compound; space group; case; expt.; method; remark; theoretical band gap [eV]
AgBa₂Na₃Te₄; P-3m1; -; -; hybrid DFT (HSE06); -; 2.61
CuGe₂Ni₅; I4/mmm; -; -; DFT (r2SCAN); -; 0.00
N₆Sc₂Zr₃; C2/m; -; -; hybrid DFT (HSE06); -; 1.44
ZnBeSe2; Pmn21; -; -; DFT (r2SCAN); -; 2.94
Cs₂Mg₃S₄; Ibam; -; -; hybrid DFT (HSE06); -; 4.53
Ba6Mg2MnHfMo2O18; Immm; -; -; DFT (r2SCAN); -; 1.68
MgCdZn2Se4; I-42m; -; -; G0W0 with spin-orbit coupling; -; 2.70
NdGaN2; I-42d; -; -; hybrid DFT (HSE06); 4f levels left out; 2.93
Cl₆CsNi₃Si₃Y₆; P-62m; -; -; r²SCAN+rVV10; -; 0.00
Cs₂S₃Sn; Cmcm; -; -; hybrid DFT (HSE06); -; 2.17
aluminium antimonate; P2/c; -; -; hybrid DFT (HSE06); -; 4.18
Ca5Cu2Ga2As4S2; P63mc; -; -; r²SCAN+rVV10; -; 0.09
ordered Sr₀.₂₅Ca₀.₇₅Se; P6₃mc; -; -; hybrid DFT (HSE06); -; 2.97
Ag2HfO3; P63/mcm; -; -; hybrid DFT (HSE06); -; 2.62
cubic tin(IV) oxide; Pa-3; -; SnO2 (P42/mnm): band gap 3.6 eV (bulk); hybrid DFT (HSE06); -; 2.57
Ge₂Mo₅Pt; I4/mcm; -; -; DFT (r2SCAN); -; 0.00
AlBe₂CuS₄; Pmn2₁; -; -; hybrid DFT (HSE06); -; 3.97
ordered WSe₁.₅S₀.₅; R3m; start: r²SCAN; -; GW (G0W0 from r²SCAN); -; 1.69
AlNa₄Se₃; C2/m; -; -; hybrid DFT (HSE06); -; 2.85
IrMg₂Si; R3m; -; -; DFT (r2SCAN); -; 0.00
AgIn27As27I; R3; -; -; hybrid DFT (HSE06); -; 0.28
O₇PSnV; P-1; -; -; hybrid DFT (HSE06); -; 4.94
strontium monoaluminate; P2₁; -; band gap 6.5 eV; hybrid DFT (HSE06); -; 6.02
titanium(IV) oxide-II; -; -; TiO2 (Pbcn): band gap 3.18 eV (powder, nanostructure, valence-loss EELS and UV-VIS diffuse reflectance); DFT (r2SCAN); -; 3.05